Formula  Space group  System  experiment  Theory  Remark  Result
SnSSe  -  free-standing 2D crystal  -  LDA+SOC  doubtful  ionization energy 6.43 eV
hexagonal Au-Pb compound AuPb  P6_3/mmc, No. 194  on the lattice of AuSn  -  r2SCAN meta-GGA  -  elastic tensor component C13 96.62 GPa; elastic tensor component C33 170.7 GPa; elastic tensor component C44 40.22 GPa; Poisson's ratio (Hill) 0.421
tetragonal Ba3AsClBr2  P4/mmm, No. 123  on the lattice of Sr3AsClBr2  -  HSE06 hybrid DFT  -  theoretical lowest direct bandgap 1.062 eV
tetragonal Au-Ni-Sn compound AuNiSn4  I-4m2, No. 119  -  -  PBEsol+DMFT  -  largest paramagnetic-state d-shell local moment at long times 0.082 μB; largest instantaneous d-shell moment m_inst 0.973 μB; quasiparticle mass renormalisation 1.127
monoclinic C4OS5  Pc, No. 7  -  volume = 18.66 Å³/atom (294 K, diffraction)  PET-MAD-S 1.6+D3(BJ) (machine-learned potential)  -  cell volume per atom 18.1 Å3/atom
tetragonal thallium nickel chloride (Tl2NiCl5)  I4mm, No. 107  -  -  MACE-MPA-0 (machine-learned potential)  -  cell volume per atom 30.1 Å3/atom
Mn2PtPdNi2  P4/mmm  -  -  r2SCAN meta-GGA  -  DOS near E_F (about ±0.2 eV) 0.556 states/eV per atom; near-E_F spin polarization -44.73 %; Hill-averaged shear modulus G_H 70.57 GPa; VRH Young's modulus 185.9 GPa; elastic tensor component C11 284.1 GPa; elastic tensor component C12 79.09 GPa
monoclinic Y-Ir-Ag-Al compound YIrAgAl5  C2/m, No. 12  -2% uniaxial strain along [010]  -  r2SCAN meta-GGA  -  a 8.536 angstrom; b 9.491 angstrom; lattice parameter c 8.078 angstrom; density 6.036 g/cc; nearest-neighbor distance averaged over all atoms 2.557 angstrom; shortest bond length from Ag to its first coordination sphere 2.507 angstrom
orthorhombic Ru-In-Pb compound Ru2In3Pb  Fmmm, No. 69  -  -  HSE03+SOC  -  theoretical band gap 0.00 eV
tetragonal CuCs5O2Te  P4/mmm, No. 123  -  -  GGA-PBEsol  -  m_e* 0.48 m₀
orthorhombic LaSO  Cmce, No. 64  -1.2% biaxial strain in the (010) plane  LaSO (Cmce): optical gap = 2.56 eV (the onset of absorption within the sulphur pairs, at an unstated temperature, by diffuse reflectance, on a powder)  r2SCAN meta-GGA  -  theoretical band gap 1.91 eV
tetragonal Y-Hg-Al compound YHg2Al2  I4/mmm, No. 139  -  -  GGA-PBEsol  -  DOS near E_F (about ±0.2 eV) 0.270 states/eV per atom